- Cu$_2$HgIn$_2$S$_5$ (space group No. 8): HSE calculated smallest valence-to-conduction band separation at the same k-point 0.80 eV, ρ 5.32 g/cm3, signed distance to the hull of all other phases (positive above) 10 meV per atom
- FeP$_4$Si$_4$ (space group No. 1): TASK calculated offset of the lowest direct gap above the band gap from the TASK meta-GGA 0.26 eV
- Fe$_6$Ga$_6$Zr (space group No. 71): r²SCAN ρ 7.75 g/cm3, signed distance to the hull of all other phases (positive above) -27 meV per atom, energy of cohesion 4.17 eV atom⁻¹, electronic density of states at the Fermi level N(E$_F$) 0.37 per eV per atom
- Ni$_2$PtSi$_4$ (space group No. 12), (11$\bar{1}$) face, ISPIN = 1: r²SCAN surface energy γ 1.50 J m⁻²
- BaO$_{13}$Ti$_6$ (space group No. 2): DD-r2SCANH with spin-orbit coupling calculated energy band gap 4.70 eV
- NaNi$_3$O$_4$ (space group No. 2): r²SCAN atomic volume 9.2 Å³/atom
- ordered Ga$_{0.125}$Al$_{0.875}$N (space group No. 8): r²SCAN ρ 3.65 g/cm3, signed distance to the hull of all other phases (positive above) 3 meV per atom, energy of cohesion 5.65 eV atom⁻¹
- pyrochlore Mn$_2$O$_7$Sc$_2$: HSE06 (on a learned potential's structures, which DFT didn't relax again where its forces were small, with any size correction from that potential's own relaxations, and in HSE06's lattice) HSE06 migration barrier of interstitial Cu along the lowest-energy path 1.795 eV
- GaInTe (space group No. 156): r²SCAN net spin moment 0.00 μ_B/atom
- MgO$_6$Sr$_2$W (space group No. 225): r²SCAN calculated smallest valence-to-conduction band separation at the same k-point 3.39 eV [experiment: MgO6Sr2W (I4/m): optical gap = 3.6 eV (at room temperature, from the onset of optical absorption)]
- C$_6$Nb$_5$Zr (space group No. 12): DFT-LDA calculated energy band gap 0.00 eV
- CaGeO3 (space group I41/a): r²SCAN formation enthalpy -2.54 eV atom⁻¹ [experiment: CaGeO3 (P-1): formation enthalpy = -1280 kJ/mol, or -2.66 eV/atom (298 K, thermochemical tables)]
- NiSc (space group No. 221), ISPIN = 1: r²SCAN ρ 5.53 g/cm3, energy of cohesion 4.81 eV atom⁻¹, electronic density of states at the Fermi level N(E$_F$) 0.654 per eV per atom
- AlCaNi$_3$Zn (space group No. 189): r²SCAN net spin moment 0.00 μ_B/atom
- BaTa2O6 (space group Pmc21), (010) surface: r²SCAN valence band maximum below the vacuum level 6.22 eV
- ordered Mg$_{0.75}$Zn$_{0.25}$Te (space group No. 121): HSE calculated energy band gap 2.94 eV
- InNaPd$_3$Sn (space group No. 156), neutral palladium vacancy defect (Vac$_{Pd}$): r²SCAN change in total supercell magnetisation on introducing a vacancy 0.00 μB
- LaIrO4 (space group P21/c): r2SCANh calculated energy band gap 1.00 eV
- Ga$_4$GeSb$_2$Te (space group No. 121), neutral tellurium vacancy defect (Vac$_{Te}$): r2SCAN+rVV10 change in total supercell magnetisation on introducing a vacancy 0.00 μB
- AsCaPd$_2$ (space group No. 62): r²SCAN modulus of elasticity in shear 32 GPa, elastic modulus 86 GPa
- NaO$_3$Ta (space group No. 62), (011) face: r²SCAN surface energy γ 0.32 J m⁻²
- Mg2In2Te5 (space group C2): r²SCAN B$_0$ 24 GPa
- BaO$_6$SrTi$_2$ (space group No. 107), carriers: electrons: HSE06 with spin-orbit coupling where it matters, at 300 K m*$_{DOS}$,e (HSE06) 1.09 m0
- Ca$_3$O$_7$Ti$_2$ (space group No. 36), (110) face, against: water: band alignment (HSE06, as a correction to r2SCAN+rVV10) HER driving force of conduction-band electrons at pH 7 from HSE06 1.21 eV, OER driving force of photogenerated holes at pH 7 from HSE06 1.62 eV, limiting margin by which the HSE06 band edges straddle the water redox potentials at pH 7 1.21 eV
- fluorite-type CoSi$_2$, copper interstitial (Cu$_{i}$): r²SCAN change in the cell's net magnetic moment due to a single copper interstitial 0.00 μB
- O$_{72}$VW$_5$Y$_{36}$ (space group No. 2): HSE calculated energy band gap 0.00 eV
- Nb$_2$Pd$_3$Se$_8$ (space group No. 55): a fit to the RPA's screening (on r2SCAN's bands) inverse screening radius 1.26 Å⁻¹
- Ba$_2$GeSb$_2$ (space group No. 14): evGW0 from r2SCAN minimum direct band gap (evGW0) 1.12 eV
- BiS$_2$Sc$_4$ (space group No. 194): r2SCAN+rVV10 average surface energy of the equilibrium crystal shape 1.10 J m⁻², equilibrium morphology flatness 1, elongation of the equilibrium crystal shape 1.22, Wulff shape sphericity Ψ 0.94, formation energy of a 5 nm nanoparticle -1.234 eV atom⁻¹
- Au$_2$BaP$_4$ (space group No. 70), (013) face: r²SCAN surface energy γ 0.57 J m⁻²
- CsI$_5$ (space group No. 63), (011) face: r2SCAN+rVV10 surface energy γ 0.21 J m⁻²
- Bi$_5$S$_7$ (space group No. 12): r2SCAN+rVV10 atomic volume 25.7 Å³/atom